Measurements on Mo3Se4 (R-3) find a volume of 21.06 Å³/atom (diffraction).
Task: estimate the DFT (r2SCAN) result for Chevrel-phase Mo3Se4.
Answer: average volume per atom 22.2 Å3/atom